Simulation summary

orthorhombic Al4PAs3 (space group No. 38)
functional: GFN1-xTB (tight binding)
bulk modulus: 69 GPa

Ge2Si3O10 (space group C2)
functional: MACE-MPA-0 (machine-learned potential)
bulk modulus: 16 GPa

tetragonal WSO6 (space group No. 123)
functional: MACE-MPA-0 (machine-learned potential)
bulk modulus: 195 GPa

TaAg3 (space group Pm-3m), on the lattice of TaRu3
functional: PET-OMAD-S (machine-learned potential)
bulk modulus: 363 GPa

Ti2CuAl (space group P4/mmm)
functional: MACE-MPA-0 (machine-learned potential)
bulk modulus: 117 GPa

cubic ZnCd3Te4 (space group No. 215)
functional: Stillinger-Weber (force field)
bulk modulus: 45 GPa

tetragonal PtMn (space group No. 123)
functional: DFT-PBEsol
remark: not the ground state
bulk modulus: 176 GPa

anti-Ruddlesden-Popper Ca4Sb2O, fixed Ca4Bi2O cell
functional: PET-OMAD-S (machine-learned potential)
bulk modulus: 44 GPa

tetragonal CaZnO2 (space group No. 115)
functional: SevenNet-l3i5 (machine-learned potential)
bulk modulus: 90 GPa

rhombohedral Ga5AlN6 (space group No. 146)
functional: PET-OMat-S (machine-learned potential)
bulk modulus: 172 GPa

monoclinic GaB4P5 (space group No. 8)
functional: PET-OMAD-S (machine-learned potential)
bulk modulus: 141 GPa

hexagonal gallium telluride (space group No. 194)
functional: PBE+D3(BJ)
bulk modulus: 27 GPa
experiment: GaTe (C2/m): bulk modulus = 36.1 GPa (high-pressure diffraction)

TlAlTi2S6 (space group Pmm2)
functional: PET-OMat-S (machine-learned potential)
remark: doubtful: it relaxed to a cell whose proportions differ from the given one's by over 8%
bulk modulus: 18 GPa

cubic V2HfSi (space group No. 225)
functional: PET-OMat-S (machine-learned potential)
bulk modulus: 143 GPa

rhombohedral InBPSb (space group No. 160)
functional: DFT-r2SCAN
bulk modulus: 77 GPa

wurtzite indium arsenide
functional: DFT-PBEsol
bulk modulus: 56 GPa
experiment: InAs (F-43m): bulk modulus = 61 GPa

CsCl-type ZrRu
functional: DFT-PBEsol
bulk modulus: 199 GPa

monoclinic Sn3Ge4Si3 (space group No. 8)
functional: PET-MAD-S 1.6 (machine-learned potential)
bulk modulus: 60 GPa

hexagonal Na6AsBi (space group No. 187)
functional: SevenNet-0 (machine-learned potential)
bulk modulus: 17 GPa

trigonal PbSiCSn (space group No. 156)
functional: PET-MAD-S 1.6 (machine-learned potential)
bulk modulus: 56 GPa

C15 HfZn2
functional: CHGNet 0.3.0 (machine-learned potential)
bulk modulus: 85 GPa

NiAg3 (space group Cmmm)
functional: EAM (force field)
bulk modulus: 117 GPa

Li2InAlTe4 (space group I-4)
functional: PET-MAD-S 1.6 (machine-learned potential)
bulk modulus: 27 GPa

tetragonal HfNbC2 (space group No. 123)
functional: DFT-r2SCAN
bulk modulus: 283 GPa